Simulation summary

TaW2O8 (Amm2), +1.6% uniaxial strain along [010], other dimensions held / PBEsol / density of states within about 0.4 eV of the Fermi level 0.192 states/eV per atom / energy relative to the unstrained cell 3.937 meV/atom / uniaxial stress, positive in tension 7.127 GPa
monoclinic GaCuSeTe (Cm, no. 8) / PBE+SOC / density of states within about 0.4 eV of the Fermi level 0.433 states/eV per atom
CdCl2, 2D sheet, both in-plane lattice constants changed by +2% / r²SCAN / electron affinity 3.8 eV
orthorhombic Sb2CO5 (Imm2, no. 44) / r²SCAN (remark: doubtful: it includes the strain energy of another functional's geometry) / energy of formation -1.2 eV per atom
GaS (P63mc) / PET-OMat-S+D3(BJ) (machine-learned potential) / volume 21 Å³ per atom [experimental value: GaS (P63/mmc): volume 21.57 Å³/atom (diffraction)]
monoclinic Ni3PdGeSi3 (Pm, no. 6) / r²SCAN (remark: doubtful: it includes the strain energy of another functional's geometry) / energy of formation -0.4 eV per atom
BN, 2D sheet / r²SCAN / ionization potential 6.0 eV
hexagonal ordered In0.5Al0.5N (P-6m2, no. 187) / LDA / volume 12 Å³ per atom
rhombohedral Ge7C (R3, no. 146) / GFN1-xTB (tight binding) / elastic constant C33 111.8 GPa / elastic constant C44 35.20 GPa
6H-SiC, starting from P63mc structure 1 / LDA (remark: doubtful: it includes the strain energy of another functional's geometry) / energy relative to the P3m1 structure -0.19 meV/atom
antiperovskite Ca3SnO (Pm-3m), -0.75% biaxial strain in the (001) plane / PBEsol / volume 22 Å³ per atom [experimental value: unstrained Ca3SnO (Pm-3m): volume 22.59 Å³/atom (diffraction)]
zinc blende Si0.5Ge0.5 / r²SCAN / density 3.927 g/cm³ / mean distance to the nearest neighbour 2.400 Å